Computed values

orthorhombic Y5Au2Te2 in Cmce by r²SCAN+rVV10 -> V/N 26.8 Å³ per atom
Zr3Cu4Si2 in P-62m by r²SCAN -> V/N 15.4 Å³ per atom; vs observed: volume 15.55 Å³/atom (diffraction)
tetragonal YSc12In3 in P4/mmm by r²SCAN -> V/N 24.2 Å³ per atom
C4H14O8P2Zn in C2/c by r²SCAN+rVV10 -> V/N 9.4 Å³ per atom; vs observed: volume 9.91 Å³/atom (150 K, diffraction)
monoclinic SrIr2Sb2 in C2/m by r²SCAN -> V/N 23.4 Å³ per atom
cubic Ca3Ir4Ge13 in Pm-3n by r²SCAN -> V/N 18.5 Å³ per atom
rhombohedral Tl4ScPu3S8 in R-3m by r²SCAN+rVV10 -> V/N 25.9 Å³ per atom
orthorhombic K2PdBr2Cl2 in Pmm2 by r²SCAN+rVV10 -> V/N 30.2 Å³ per atom
tetragonal ZnAs2 (zinc diarsenide) in I4122 by r²SCAN -> V/N 21.5 Å³ per atom; vs observed: ZnAs2 (P21/c): volume 23.29 Å³/atom (diffraction)
hexagonal Ca2Au6Si3 in P-62m by r²SCAN -> V/N 19.7 Å³ per atom
hexagonal MnRuIr6 in P-6m2 by r²SCAN -> V/N 14.0 Å³ per atom
Na3LiRu2O6 in C2/m by r²SCAN -> V/N 10.6 Å³ per atom
C12H10CrO3S in P21 by r²SCAN+rVV10 -> V/N 10.5 Å³ per atom
Sr10Fe10O29 in Pmmm by r²SCAN+U -> V/N 11.7 Å³ per atom
triclinic C10H21ClCuN3Si in P-1 by r²SCAN+rVV10 -> V/N 8.8 Å³ per atom
orthorhombic Mg6GaGe2 in Immm by r²SCAN -> V/N 21.8 Å³ per atom